Calculated properties

Crystal & Space group & System & Method & Result & experiment \\
\hline
cubic LaAlO$_{3}$ & Pm-3m & - & HSE06@PBE & calculated lowest direct band-gap energy E$_{dir}$ 5.338 eV & LaAlO3 (perovskite, R-3c): band gap 5.6 eV \\
GaBP$_{2}$ & P-4m2 & -2% biaxial strain in the (001) plane & DFT-PBEsol & lattice parameter a 3.403 Å; c 5.199 Å; ρ 3.930 g/cm^3; avg. NN distance r$_{NN}$ 2.082 Å; minimum first-shell distance around B 2.016 Å; longest B bond length in the first coordination shell 2.016 Å & - \\
Hg$_{2}$SeTe & P-4m2 & - & DFT-PBEsol & ρ 7.942 g/cm^3; avg. NN distance r$_{NN}$ 2.717 Å; lattice parameter a 4.489 Å; c 6.305 Å; average Hg-site bond length (4 nearest neighbors) 2.744 Å & - \\
L21 Ni$_{2}$MnIn & - & -2.4% biaxial strain in the (001) plane & PW91 & average DOS within approximately ±0.2 eV of the Fermi level 0.697 states/eV per atom; ⟨v$_{F}$⟩ 4.436 10⁵ m/s; spin polarisation near the Fermi level -37.74 %; largest local spin magnetic moment μ$_{spin}$ 3.583 μ_B & unstrained Ni2MnIn (Fm-3m): ordered moment 3.7 μB (for Mn, 15 K, XMCD) \\